## KY(TeO$_3$)$_2$ (#62)
optB86b-vdW results
lattice constant a: 13.426 angstrom
b-axis lattice constant: 6.055 angstrom
c: 8.431 angstrom
measured: a = 13.563, b = 5.991, c = 8.56 Å (298 K, diffraction, on the paper's own axes)

## orthorhombic ZnSb (Pbca)
PBEsol results
elastic stiffness coefficient c$_{33}$: 98.3 GPa
elastic stiffness coefficient c$_{44}$: 19.8 GPa
elastic stiffness coefficient c$_{66}$: 34.1 GPa

## rock-salt CaO (Fm-3m), on the r2SCAN structure
LC-ωPBE results
calculated band gap: 10.8 eV
measured: optical gap = 6.9 eV (at an unstated temperature)

## CsSCN (#62)
MS2 results
lattice constant a: 8.114 angstrom
b-axis lattice constant: 6.352 angstrom
c: 8.380 angstrom
measured: a = 7.978, b = 6.332, c = 8.332 Å (diffraction, on the paper's own axes)

## rhombohedral perovskite PrAlO$_3$
r2SCAN results
average volume per atom: 11 Å3/atom
measured: volume = 10.78 Å³/atom (diffraction)

## K2AgIn3Se6 (C2/c), on the r2SCAN+rVV10 structure
G0W0@r²SCAN, plus r²SCAN's shift by spin-orbit coupling results
calculated lowest direct bandgap: 2.44 eV

## Rb$_2$ZrF$_6$ (#164)
B3LYP results
remark: without LO-TO splitting
highest phonon wavenumber at q = 0 (without LO–TO splitting): 569 cm⁻¹

## BiTeI (#156)
r2SCAN results
cohesive energy per atom: 2.36 eV per atom

## YB$_4$ (#127)
vdW-DF3-opt2 results
ΔE$_f$: -0.6 eV per atom
measured: formation enthalpy = -261.7 kJ/mol (UB4 type, 298 K, reaction calorimetry with Pt)

## CsInCl$_3$ (#87)
MS2 results
ΔE$_f$: -1.6 eV per atom

## ilmenite CoTiO$_3$
r²SCANh results
ΔE$_f$: -2.6 eV per atom
measured: formation enthalpy = -1208 kJ/mol (298 K, Kubaschewski's thermochemical tables)

## Fe2As (P4/nmm)
OFR2 results
average volume per atom: 13 Å3/atom
measured: volume = 13.10 Å³/atom (diffraction)

## xenotime ErPO$_4$
r²SCAN+D3 results
lattice constant a: 6.812 angstrom
c: 5.962 angstrom
measured: a = 6.863, c = 6.007 Å (zircon)

## Mn$_3$O$_4$ (#141)
BEEF-vdW results
remark: in its own antiferromagnetic order
magnetic moment: 0.0 μB/atom
measured: saturation moment per atom = 0.2643 μB (spinel, single crystal, magnetometry)

## bcc Cs
optB88-vdW results
lattice constant a: 5.901 angstrom
measured: a = 6.05 Å (bcc)

## Cs$_2$NaBiCl$_6$ (#225), structure relaxed with r2SCAN+rVV10
CAM-B3LYP results
calculated band gap: 7.5 eV
measured: optical gap = 3.42 eV (UV-vis absorption)

## orthorhombic Ag$_2$CrO$_4$
HSE06+D3 results
remark: D3 may have made this false
calculated lowest direct bandgap: 2.84 eV

## GdFeO3 (Pnma)
AM05 results
remark: in its own antiferromagnetic order
magnetic moment: 0.0 μB/atom
measured: saturation moment per atom = 0.0098 μB (orthoferrite, in a saturating field, weak ferromagnetic moment of canted antiferromagnet)

## double perovskite Cs$_2$NaFeCl$_6$ (#225)
r²SCAN+D3 results
remark: the highest of several; with HSE06's ε∞
LO phonon frequency at Γ: 300 cm⁻¹

## BaMn$_2$Sb$_2$ (#139)
SCAN results
lattice constant a: 4.409 angstrom
c: 14.197 angstrom
measured: a = 4.397, c = 14.33 Å (tetragonal ThCr2Si2-type, single crystal, 300 K, single-crystal XRD)

## T′-Nd2CuO4 (I4/mmm)
HSEsol results
static k value: 16
measured: static permittivity = 19.3 (single crystal, in the basal plane, 300 K, infrared reflectance)

## NaH (#225)
r²SCAN0 results
average volume per atom: 14 Å3/atom
measured: volume = 14.53 Å³/atom (diffraction)

## L12 YPt$_3$
RPBE results
average volume per atom: 18 Å3/atom
measured: volume = 16.93 Å³/atom (diffraction)

## NaCl-type NaI
HSE06+D3 results
calculated lowest direct bandgap: 4.95 eV
measured: band gap = 5.9 eV (rock salt, mostly low-temperature values)